DFT results

When AlIrHfMg (F-43m, No. 216) is calculated with BEEF-vdW, the harmonic mean of the directional hole effective masses is 0.637 m_0, the G$_{H}$ is 61.57 GPa, the Hill-averaged Young's modulus is 161.7 GPa, the C11 is 180.6 GPa and the C12 is 126.1 GPa.
We ran HISS on SnMgNa$_{2}$Se$_{4}$ (I-4, No. 82) and found that its calculated min. direct gap is 3.115 eV.
When Ba (elemental barium) (Im-3m, No. 229) (+3% (001) biaxial strain, out-of-plane dimension fixed) is calculated with HSEsol, the near-Fermi-level density of states (DOS, window half-width ≈ 0.2 eV) is 1.096 states/eV per atom, the average v$_{F}$ is 4.133 10⁵ m/s, the E(ε) − E(0) is 7.108 meV/atom and the average in-plane stress (σ$_{xx}$ + σ$_{yy}$)/2 (tensile > 0) is 0.537 GPa.
We ran PBEsol on CdK$_{4}$As$_{2}$ (R-3m, No. 166) and found that its frequency of the lowest Γ-point optical mode (negative values denote imaginary frequencies) is 37.28 cm⁻¹, its Tr(κ$_{L}$)/3 at 300 K is 0.970 W/m·K, its lattice thermal conductivity κ$_{⊥}$ (normal to c) at 300 K is 1.024 W/m·K, its κ$_{L}$,c(300 K) is 0.861 W/m·K and its average lattice thermal conductivity of the isotopically pure crystal at 300 K is 0.973 W/m·K.
We ran LDA on GaHg$_{2}$CuTeS$_{3}$ (P1, No. 1) and found that its E$_{form}$ is -0.41 eV/atom.
When Al$_{3}$N$_{2}$Sb (P3m1, No. 156) is calculated with PBEsol, the frequency of the lowest Γ-point optical mode (negative values denote imaginary frequencies) is 35.68 cm⁻¹.
When Sr3OSe2 (P-3m1) is calculated with PBEsol, the E$_{form}$ is -2.19 eV/atom.
We ran r2SCAN+D3(BJ)-ATM+SOC on In2TeS4 (C2/m) and found that its E$_{form}$ is -0.53 eV/atom.
We ran BLYP on Co$_{7}$Ti (Fm-3m, No. 225) (remark: doubtful) and found that its E$_{form}$ is -0.09 eV/atom.
When Pb$_{2}$ScNbO$_{6}$ (PSN) (Fm-3m, No. 225) (with the lattice vectors of Pb$_{2}$AlNbO$_{6}$) is calculated with PBEsol (remark: without LO-TO splitting), the ω$_{max}$(Γ) is 957 cm⁻¹.
When Al5NP3As (Imm2) is calculated with GFN1-xTB (tight binding), the Debye temperature (elastic) is 435.3 K.
We ran MACE-MPA-0 (machine-learned potential) on MgNb$_{2}$O$_{6}$ (magnesium metaniobate) (C2/m, No. 12) and found that its Debye temperature (elastic) is 446.8 K.
When InGa2AlN2As2 (Cm) is calculated with LDA, the calculated band gap E$_{g}$ is 0.00 eV.
We ran PBEsol on AlWO$_{4}$ (C2/m, No. 12) (+2% (001) biaxial strain, out-of-plane dimension fixed) (remark: without LO-TO splitting) and found that its ω$_{max}$(Γ) is 829 cm⁻¹.
When CdSnSTe (Pmm2) is calculated with PBEsol (remark: without LO-TO splitting), the ω$_{max}$(Γ) is 232 cm⁻¹.
When CrBa$_{2}$TeO$_{6}$ (Fm-3m, No. 225) is calculated with SevenNet-l3i5 (machine-learned potential), the bulk modulus B$_{0}$ is 110 GPa.
When Ga$_{2}$NbMg (P4/mmm, No. 123) is calculated with LAK, the near-Fermi-level density of states (DOS, window half-width ≈ 0.2 eV) is 0.438 states/eV per atom and the average v$_{F}$ is 6.117 10⁵ m/s.
We ran rigid-ion Morse (force field) on CaAl$_{2}$O$_{4}$ (calcium monoaluminate) (P2$_{1}$/m, No. 11) (+0.8% isotropic strain within the (001) plane) (remark: without LO-TO splitting) and found that its ω$_{max}$(Γ) is 828 cm⁻¹.
When ZrBa$_{2}$GeO$_{6}$ (Fm-3m, No. 225) (with the lattice vectors of Ba$_{2}$ZrSnO$_{6}$) is calculated with G0W0+BSE, the index of refraction n at a wavelength of 589 nm accounting for electron-hole attraction is 2.212.
When cubic Laves phase Rh$_{2}$La is calculated with r2SCAN, the volume is 18.7 Å^3/atom. As measured, it has a volume of 18.49 Å³/atom (diffraction).
We ran PET-OMat-S (machine-learned potential) on Ga3B2As4Sb (Imm2) and found that its frequency of the lowest Γ-point optical mode (negative values denote imaginary frequencies) is 51.00 cm⁻¹.
When SrBa$_{4}$N$_{2}$S$_{2}$ (C2/m, No. 12) is calculated with PBEsol, the volume is 27.8 Å^3/atom.
When TaNb3 (P4/nmm) (on the lattice of TaW3) is calculated with PBEsol, the near-Fermi-level density of states (DOS, window half-width ≈ 0.2 eV) is 1.359 states/eV per atom.
We ran r2SCAN+rVV10 on LuAuO2 (P63/mmc) (on the lattice of ScAuO2) and found that its calculated min. direct gap is 2.416 eV.
We ran TM on AlAgGeSe$_{4}$ (I-4, No. 82) and found that its effective mass of electrons is 0.52 m_0.
We ran r2SCAN+rVV10 on Zn$_{4}$CsP$_{2}$As (P4/mmm, No. 123) and found that its effective mass of electrons is 0.22 m_0.
When ZnAuPd (I4mm, No. 107) is calculated with HSE12s (remark: doubtful: it relaxed to a cell whose proportions differ from the given one's by over 8%; without LO-TO splitting), the ω$_{max}$(Γ) is 181 cm⁻¹.
We ran HSE06 on Ga2GeTe (I-42d) and found that its calculated band gap E$_{g}$ is 0.97 eV.
When 4H-ZnS (P63mc) (+6.75% shear strain between [1-100] and [11-20]) is calculated with PBEsol, the frequency of the lowest Γ-point optical mode (negative values denote imaginary frequencies) is 53.28 cm⁻¹, the average ε$_{∞}$ is 6.099 and the mean long-wavelength refractive index is 2.470. When unstrained ZnS (phase not stated) is measured, the refractive index is 2.3 (approximate). When unstrained ZnS (zincblende, F-43m) is measured, the electronic permittivity is 5.35.
When AlLa$_{2}$Mg (Fm-3m, No. 225) is calculated with r2SCAN, the C44 is 42.32 GPa, the Hill-averaged Poisson ratio is 0.239, the polycrystalline longitudinal elastic wave velocity v$_{l}$ is 4.056 km s⁻¹, the v$_{t}$ (polycrystal) is 2.374 km s⁻¹ and the Debye temperature (elastic) is 254.5 K.
When CuLuSi (P6$_{3}$mc, No. 186) is calculated with r2SCAN, the crystallographic density D$_{x}$ is 8.631 g/cm³, the ⟨d$_{NN}$⟩ is 2.543 Å, the cell length a is 4.111 Å, the cell length c is 7.008 Å and the average distance from the Si site to its 10 nearest neighbors is 2.806 Å.
We ran HSE06 on ordered Ge$_{0.125}$Si$_{0.875}$ (P-4m2, No. 115) (+4.5% (001) biaxial strain, out-of-plane dimension fixed) and found that its calculated min. direct gap is 0.983 eV.